[PET-OMat-S (machine-learned potential)] CuO (space group Fm-3m): Hill shear modulus = 10.12 GPa, VRH Young's modulus = 29.76 GPa, c11 = 174.3 GPa, c12 = 166.0 GPa, c44 = 17.99 GPa, isotropic Poisson ratio (VRH) = 0.471 [experiment: CuO (C2/c): shear modulus 47 GPa (polycrystal, measured elastic data extrapolated to full density), Young's modulus 125 GPa (polycrystal, measured elastic data extrapolated to full density), Poisson's ratio 0.31 (polycrystal, measured elastic data extrapolated to full density)]
[PBEsol] MnP-type nickel monosilicide (space group Pnma), at 20 GPa: cell volume per atom = 10.8 Å³ per atom [experiment: NiSi (Pnma) at ambient pressure: volume 12.09 Å³/atom (diffraction)]
[optB88-vdW] trigonal AgInBr₄ (space group P3m1): electronic density of states near the Fermi level (within about 0.2 eV) = 0.923 states/eV per atom
[r2SCAN] V2GeO4F2 (space group Pnma): unit-cell parameter a = 9.423 Å, lattice constant b = 8.702 Å, lattice constant c = 4.954 Å, theoretical density = 4.521 g/cm^3, mean nearest-neighbor separation = 1.842 Å, minimum first-shell distance around V = 1.949 Å [experiment: a = 9.336, b = 8.898, c = 4.912 Å (diffraction, on the paper's own axes)]
[MACE-MPA-0 (machine-learned potential)] rhombohedral CdZn₃S₂Se₂ (space group R3m), +1.2% biaxial strain parallel to (112̄0): cell volume per atom = 23.8 Å³ per atom
[PBE] trigonal lanthanum lutetium oxide (space group P3m1), at 4 GPa (remark: without LO-TO splitting): highest-frequency Γ mode without LO–TO splitting = 523 cm⁻¹
[PET-OMat-S (machine-learned potential)] rhombohedral Fe₃SeO₆ (space group R3): Hill shear modulus = 52.02 GPa, VRH Young's modulus = 125.7 GPa, c11 = 155.8 GPa, c12 = 57.31 GPa, c13 = 26.77 GPa, c33 = 124.3 GPa
[PBEsol] Na2W3O9 (space group P-3m1): E_f = -2.25 eV atom⁻¹
[PBEsol] AlTaO4 (space group P2/c): E_f = -3.03 eV atom⁻¹
[rev-vdW-DF2] hexagonal SnCdS₂ (space group P6̄m2), constrained to the SnHgS₂ lattice: calculated E_gap = 0.23 eV
[LDA] Pt2NiCd (space group C2/m), +0.5% biaxial strain in the (010) plane: electronic density of states near the Fermi level (within about 0.2 eV) = 0.974 states/eV per atom, average Fermi velocity = 3.362 10⁵ m/s, strain energy = 0.686 meV per atom, average in-plane stress (σ_xx + σ_yy)/2 (tensile > 0) = 1.622 GPa
[mBJ] orthorhombic tridymite (silica) (space group C222₁), +2.4% (001) biaxial strain, out-of-plane dimension fixed: calculated E_gap = 8.69 eV [experiment: unstrained SiO2 (quartz, P3121): band gap 9.0 eV (approximate)]
[r2SCAN] orthorhombic tungsten pentoxide (space group Cmmm), +1% biaxial strain parallel to (001): calculated E_gap = 0.00 eV
[r2SCAN0] orthorhombic LiCr₃O₈ (space group Pnnm), uniaxial strain ε = +1% along [001] (remark: not the ground state): magnetization M = 0.25 Bohr magnetons per atom
[PBE] YLuAl2O6 (space group P-3m1): c13 = 143.4 GPa, c33 = 273.1 GPa, c44 = 129.6 GPa, isotropic Poisson ratio (VRH) = 0.288, v_L (polycrystal) = 7.074 km/s, polycrystalline transverse sound velocity = 3.857 km/s
[PET-OMat-S (machine-learned potential)] Sn2Sb2Se5 (space group Cm): E_f = -0.31 eV atom⁻¹ [experiment: Sn2Sb2Se5 (phase not stated): formation enthalpy -338.6 kJ/mol (298 K, EMF)]